Simulation summary

Calculations on ScOBr (space group R-3m) with r2SCAN+D4 yield a volume per atom of 18 Å³/atom. In experiments on ScOBr (Pmmn), the volume is 20.36 Å³/atom (293 K, diffraction).
With r2SCAN+rVV10, we obtain for Ta2Ni5Ir2Se (space group I4/mmm) a formation energy per atom of -0.5 eV atom⁻¹.
Calculations on tetragonal Cs<sub>2</sub>FeVSe<sub>4</sub> (space group P4<sub>2</sub>22, #93) with HSE06 yield a computed E<sub>g</sub> of 1.7 eV.
Calculations on Rb2PdSe2 (space group Immm) with HSE06 yield a computed E<sub>g</sub> of 1.8 eV.
With r2SCAN, we obtain for MnCu2 (space group C2/m) an E(lowest non-FM order) − E(FM) of -179 meV per magnetic atom.
Calculations on InVO3 (space group Cc) with r2SCAN+U yield a G of 74 GPa and an E-modulus of 198 GPa.
Calculations on Cs2LiNbSe4 (space group C2) with HSEsol yield a computed minimum direct band gap of 2.72 eV, a computed band gap with SOC of 2.71 eV, a ρ of 4.12 g cm⁻³ and a decomposition energy (negative if stable) of 8 meV/atom.
Calculations on orthorhombic Cs<sub>2</sub>Hg<sub>2</sub>S<sub>3</sub> (space group Amm2, #38) with r2SCAN yield a bulk elastic modulus of 11 GPa.
With r2SCAN, we obtain for the hexagonal Y<sub>2</sub>ScBi<sub>2</sub>Te (10-12) surface (space group P6<sub>3</sub>/mmc, #194) a surface energy γ of 0.8 J/m2.
With r2SCAN, we obtain for tetragonal PtGaSi<sub>2</sub> (space group I4/mmm, #139) a formation energy per atom of -0.1 eV atom⁻¹.
Calculations on cubic Gd<sub>2</sub>MgO<sub>4</sub> (space group Fd-3m, #227) with r2SCAN yield a maximum local magnetic moment of 6.85 μ_B, a saturation magnetisation μ_0M_s of 0.00 T and an E(lowest non-FM order) − E(FM) of -3 meV per magnetic atom.
With r2SCAN, we obtain for hexagonal Hg<sub>5</sub>W<sub>18</sub>O<sub>54</sub> (space group P-62m, #189) a ρ of 7.88 g cm⁻³, a decomposition energy (negative if stable) of 13 meV/atom, an atomisation energy per atom of 6.03 eV atom⁻¹ and a density of states at the Fermi level of 0.07 per eV per atom.
Calculations on the (21-30) surface of BeCN2 (space group P63cm) with r2SCAN yield a surface energy γ of 1.0 J/m2.
Calculations on orthorhombic Sb<sub>2</sub>Te<sub>3</sub> (space group Pnma, #62) with optB88-vdW yield a net magnetic moment μ of 0.0 μB per atom.
With r2SCAN, we obtain for the hexagonal Mn<sub>3</sub>Ge (10-10) surface (space group P6<sub>3</sub>/mmc, #194) a work function Φ of 4.2 eV.
Calculations on monoclinic Ca<sub>3</sub>LaZrNb<sub>3</sub>O<sub>12</sub> (space group Pc, #7) with r2SCAN yield a ρ of 5.34 g cm⁻³, a decomposition energy (negative if stable) of 106 meV/atom, an atomisation energy per atom of 6.64 eV atom⁻¹ and a density of states at the Fermi level of 0.09 per eV per atom.